## orthorhombic CaLaCu2Ge4 [No. 38]
r2SCAN results
mean atomic volume: 19.6 A^3/atom

## tetragonal Zr2TiNi2 [No. 127]
r2SCAN results
mean atomic volume: 16.7 A^3/atom

## triclinic Au2ReCl8 [No. 2]
r²SCAN+rVV10 results
mean atomic volume: 24.2 A^3/atom

## Cs [Im-3m]
r2SCAN results
mean atomic volume: 123.6 A^3/atom
experiment: volume 110.45 Å³/atom (5 K, diffraction)

## cubic LaAg2In [No. 225]
r2SCAN results
mean atomic volume: 23.3 A^3/atom
experiment: volume 22.90 Å³/atom (diffraction)

## PbTiO3 [C2/c]
r2SCAN results
mean atomic volume: 15.9 A^3/atom
experiment: PbTiO3 (P4mm): volume 12.62 Å³/atom (298 K, diffraction)

## orthorhombic La2Zn5Ge [No. 63]
r2SCAN results
mean atomic volume: 20.4 A^3/atom

## tetragonal YAsS [No. 129]
r2SCAN results
mean atomic volume: 20.7 A^3/atom

## CaPbAc2O6 [P21/c]
r2SCAN results
mean atomic volume: 15.7 A^3/atom

## orthorhombic Hf2AlB2 [No. 65]
r2SCAN results
mean atomic volume: 13.1 A^3/atom

## monoclinic C8H6CuN3 [No. 14]
r²SCAN+rVV10 results
mean atomic volume: 9.4 A^3/atom

## orthorhombic BaAl2Sn2 [No. 62]
r2SCAN results
mean atomic volume: 29.1 A^3/atom

## tetragonal TiCr2Al5 [No. 139]
r2SCAN results
mean atomic volume: 15.1 A^3/atom

## V3Rh4Pd [Pmma]
r2SCAN results
mean atomic volume: 13.6 A^3/atom

## tetragonal LiZnGaF6 [No. 102]
r2SCAN results
mean atomic volume: 10.7 A^3/atom

## monoclinic In2O(TeO3)2 [No. 15]
r2SCAN results
mean atomic volume: 15.8 A^3/atom

## monoclinic YRh2Sb [No. 11]
r2SCAN results
mean atomic volume: 18.9 A^3/atom

## orthorhombic Sc2ZrPd3 [No. 65]
r2SCAN results
mean atomic volume: 18.2 A^3/atom

## TaNb14Rh [Cmmm]
r2SCAN results
mean atomic volume: 17.7 A^3/atom

## MgH2F6 [C2/c]
r2SCAN results
mean atomic volume: 10.5 A^3/atom

## monoclinic Zr2PtSi2 [No. 12]
r2SCAN results
mean atomic volume: 17.1 A^3/atom

## tetragonal Sr4Nb3O10 [No. 139]
r2SCAN results
mean atomic volume: 13.8 A^3/atom

## rhombohedral CsBa2Zn2F9 [No. 160]
r2SCAN results
mean atomic volume: 15.2 A^3/atom

## hexagonal rubidium hexafluorotitanate (Rb2TiF6) [No. 186]
r2SCAN results
mean atomic volume: 16.6 A^3/atom

## Cs2PoOF4 [Cmcm]
r2SCAN results
mean atomic volume: 22.8 A^3/atom

## Ag6SeS2 [C2/m]
r2SCAN results
mean atomic volume: 23.4 A^3/atom

## tetragonal CaYCu2 [No. 123]
r2SCAN results
mean atomic volume: 21.6 A^3/atom

## triclinic C14H17N5 [No. 2]
r²SCAN+rVV10 results
mean atomic volume: 8.5 A^3/atom

## cubic WMnFeGa [No. 216]
r2SCAN results
mean atomic volume: 13.3 A^3/atom

## triclinic TlHg2MnCl8 [No. 2]
r²SCAN+U+rVV10 results
mean atomic volume: 25.4 A^3/atom

## tetragonal LaFe8Si5 [No. 140]
r2SCAN results
mean atomic volume: 13.4 A^3/atom

## cubic Rb4SrNp3O12 [No. 229]
r²SCAN+U results
mean atomic volume: 16.5 A^3/atom